Computed values

joegoldsteinite (manganese thiochromite) was studied in r²SCAN+D4, where its volume equals 18.2 Å³/atom. As measured, it has a volume of 18.45 Å³/atom (diffraction).